Relaxed structures from a DFT study of AlSb (F-43m) with C on 3.12% of the Al sites (5.4×10²⁰ cm⁻³); periodic array of neutral dopants, at the undoped r2SCAN+rVV10 lattice

They can include metastable forms, forms that only their symmetry keeps from distorting, and reference structures, such as a clean host or a free molecule. Many lattices were held, and may come from another functional.

A doped cell (31 Al, 1 C and 32 Sb atoms, net moment 0.2 μB), relaxed in r2SCAN on the undoped crystal's lattice:
64
Lattice="12.3163 0 0 0 12.3163 0 0 0 12.3163" pbc="T T T"
C 0 0 0
Al 6.158 0 0
Al 9.301 3.015 0.012
Al 0 6.158 0
Al 6.158 6.158 0
Al 3.015 9.301 0.012
Sb 1.359 1.359 1.359
Sb 10.957 10.957 1.359
Sb 7.695 1.541 1.541
Sb 4.586 4.586 1.526
Sb 10.775 4.621 1.541
Sb 1.541 7.695 1.541
Sb 7.73 7.73 1.526
Sb 4.621 10.775 1.541
Al 9.301 0.012 3.015
Al 12.305 3.015 3.015
Al 0.012 9.301 3.015
Al 3.015 12.305 3.015
Al 6.148 3.079 3.079
Al 3.079 6.148 3.079
Al 9.237 6.168 3.079
Al 6.168 9.237 3.079
Sb 4.586 1.526 4.586
Sb 10.775 1.541 4.621
Sb 1.526 4.586 4.586
Sb 7.698 4.618 4.618
Sb 4.618 7.698 4.618
Sb 10.79 7.73 4.586
Sb 1.541 10.775 4.621
Sb 7.73 10.79 4.586
Al 3.079 3.079 6.148
Al 9.237 9.237 6.148
Al 0 0 6.158
Al 6.158 0 6.158
Al 9.237 3.079 6.168
Al 0 6.158 6.158
Al 6.158 6.158 6.158
Al 3.079 9.237 6.168
Sb 1.541 1.541 7.695
Sb 7.73 1.526 7.73
Sb 4.618 4.618 7.698
Sb 10.79 4.586 7.73
Sb 1.526 7.73 7.73
Sb 7.698 7.698 7.698
Sb 4.586 10.79 7.73
Sb 10.775 10.775 7.695
Al 6.168 3.079 9.237
Al 9.237 6.148 9.237
Al 3.079 6.168 9.237
Al 6.148 9.237 9.237
Al 3.015 0.012 9.301
Al 0.012 3.015 9.301
Al 12.305 9.301 9.301
Al 9.301 12.305 9.301
Sb 4.621 1.541 10.775
Sb 1.541 4.621 10.775
Sb 7.73 4.586 10.79
Sb 4.586 7.73 10.79
Sb 10.775 7.695 10.775
Sb 7.695 10.775 10.775
Sb 10.957 1.359 10.957
Sb 1.359 10.957 10.957
Al 3.015 3.015 12.305
Al 9.301 9.301 12.305
